DFT results

Compound & Space group & System & expt. & Theory & Remark & Result \\
\hline
Sn3CGe2 & P-4m2 & -0.75% uniaxial strain along [001] & - & HSE06 hybrid DFT & - & density of states within about 0.4 eV of the Fermi level 0.072 states/eV per atom \\
In$_2$ZnAg & R-3m & (0001)-plane biaxial strain: +1.2% & - & r2SCAN meta-GGA & - & lattice constant a 3.327 Å; lattice constant c 26.17 Å; density 8.002 g/cm³; mean distance to the nearest neighbour 2.897 Å; shortest distance from Ag to its first shell of neighbours 2.925 Å; longest distance from Ag to its first shell of neighbours 3.327 Å \\
Hf2TiCr3C2 & P3m1 & - & - & DFT (PBEsol) & - & formation energy -0.1 eV/atom \\
InTe$_2$ & P-3m1 & (10-10)-plane biaxial strain: +1% & - & r2SCAN meta-GGA & - & density of states within about 0.2 eV of the Fermi level 0.588 states/eV per atom; mean Fermi velocity 7.090 10⁵ m/s; energy relative to the unstrained cell 1.317 meV/atom; mean in-plane stress, positive in tension 0.685 GPa \\
SiSSe & I-4m2 & - & - & RPA@r²SCAN & - & formation energy -0.6 eV/atom \\
AuTcF$_6$ & R-3 & - & - & r2SCAN meta-GGA & doubtful: the average over energy may be far from the value at the Fermi level itself, and can even change the other way & density of states within about 0.2 eV of the Fermi level 1.449 states/eV per atom \\
Au$_2$SiSe$_3$ & Cmc2$_1$ & - & - & revPBE0 & - & calculated smallest direct gap 3.106 eV; median energy of the optical transitions 6.464 eV \\
C$_4$H$_{10}$N$_2$O$_4$ & P2$_1$2$_1$2$_1$ & - & optical gap 5.1 eV (single crystal, UV-vis absorbance and diffuse reflectance edge) & r²SCAN+D3(BJ)-ATM & - & calculated smallest direct gap 5.388 eV \\
RuPuB$_4$ & Cmmm & - & - & HSE06 hybrid DFT & not the ground state & density of states within about 0.4 eV of the Fermi level 0.119 states/eV per atom; spin polarisation near the Fermi level 23.85 %; largest spin moment on one atom 4.406 μB \\
LuScO$_3$ & R-3c & cell parameters taken from YLuO$_3$ & - & DFT (PBEsol) & - & calculated band gap 2.7 eV \\
cinnabar-type mercury selenide & - & under 0.5 GPa & HgSe (F-43m) at ambient pressure: highest zone-centre phonon 133 cm⁻¹ (90 K, Raman scattering) & DFT-LDA & without LO-TO splitting & highest zone-center phonon frequency 210 cm-1 \\
ordered Sr$_{0.5}$Ca$_{0.5}$Te$_2$ & P4/nbm & - & - & HSE06 hybrid DFT & - & lattice constant a 6.939 Å; lattice constant c 8.246 Å; density 5.337 g/cm³; mean distance to the nearest neighbour 2.975 Å \\
Ag$_2$Cu$_2$Rh$_3$ & Cmcm & - & - & PBEsol+DMFT & - & largest lasting moment of a d shell in the paramagnet 0.278 μB; largest instantaneous moment of a d shell 1.275 μB; mass enhancement of the quasiparticles 1.278 \\
Ga$_6$InAs$_7$ & R3m & (0001)-plane biaxial strain: -1.6% & - & HSE06 hybrid DFT & - & calculated band gap 1.0 eV \\
Pb$_2$CdPd$_3$Y$_3$ & Amm2 & - & - & r2SCAN meta-GGA & - & density of states within about 0.2 eV of the Fermi level 0.539 states/eV per atom \\
Ba3ScTi2O9 & P-3m1 & - & - & r2SCAN meta-GGA & - & density of states within about 0.4 eV of the Fermi level 0.556 states/eV per atom \\
CsClF & I4/mmm & - & - & PBEsol+D3 & - & formation energy -2.2 eV/atom \\
SnAu$_4$Sr & F-43m & - & - & BEEF-vdW & - & formation energy -0.4 eV/atom \\
Pb$_2$HfSrO$_6$ & F-43m & - & - & r2SCAN meta-GGA & - & formation energy -2.3 eV/atom \\
Mg5Zr3 & I4/mmm & - & - & r2SCAN meta-GGA & - & density of states within about 0.2 eV of the Fermi level 0.973 states/eV per atom \\
ordered Cd$_{0.5}$Zn$_{0.5}$Te & Aem2 & - & - & r2SCAN meta-GGA & - & calculated band gap 1.4 eV \\
Zn2InSb2 & I4/mmm & - & - & DFT-LDA & - & calculated band gap 0.0 eV \\
PtSnTiS$_6$ & R3 & - & - & r²SCAN+D3(BJ) & - & volume 21 Å³/atom \\
AlGa$_6$N$_2$As$_5$ & Cm & - & - & HSE06 hybrid DFT & - & calculated band gap 0.9 eV \\